Computed values

GGA-PBEsol gives Mg₁₄LiSbO₁₆ [P4/mmm, tetragonal] a volume of 9.8 A^3/atom.
r²SCAN gives NbSi₅C₆ [P3m1, trigonal] (+0.8% biaxial strain parallel to (0001)) a volume of 11.1 A^3/atom.
GGA-PBEsol predicts that intermetallic NiAg₂Cu₄ [I4mm, tetragonal] (-4.5% biaxial strain parallel to (001)) has a volume of 12.5 A^3/atom.
GGA-PBE gives intermetallic AuCuSnBi [P3m1, trigonal] a volume of 22.9 A^3/atom.
r²SCAN predicts that the hafnium tin sulfide HfSnS₄ [I-4m2, tetragonal] has a volume of 25.3 A^3/atom.
CHGNet 0.3.0 (machine-learned potential) predicts that HFeS2 [Cmcm] (at 9 GPa) has a volume of 12.7 A^3/atom.
PBE+U predicts that NiK₂S₂O₆ [R-3m, rhombohedral] has a volume of 14.0 A^3/atom.
PW91 predicts that the hafnium vanadium tungsten nitride HfV₂WN₂ [P4mm, tetragonal] has a volume of 11.9 A^3/atom.
PBE+D3(BJ) predicts that SbInSeTe₂ [R3m, rhombohedral] has a volume of 29.0 A^3/atom.
SevenNet-l3i5 (machine-learned potential) gives stannite-type SnHgCu₂Se₄ (+3% uniaxial deformation along [001]) a volume of 25.7 A^3/atom. In experiments on unstrained SnHgCu2Se4 (I-42m), the volume is 24.25 Å³/atom (diffraction).
PET-OMAD-S (machine-learned potential) gives ZrTiN [Cmmm] (+2% uniaxial strain along [010]) a volume of 14.0 A^3/atom.
PET-MAD-S 1.6 (machine-learned potential) gives Al2PSb [R3m] a volume of 24.8 A^3/atom.
GGA-PBE predicts that Yb₂SO [P4/mmm, tetragonal] has a volume of 18.1 A^3/atom.
PET-MAD-S 1.6+D3(BJ) (machine-learned potential) gives 2H β-gallium selenide a volume of 24.4 A^3/atom. As measured, it has a volume of 24.24 Å³/atom (diffraction).
GGA-PBE predicts that intermetallic RuCo [P-3m1, trigonal] has a volume of 12.5 A^3/atom.
PET-OMAD-S (machine-learned potential) gives ScInAlN3 [Cm] (-1.2% biaxial strain in the (001) plane) a volume of 13.1 A^3/atom.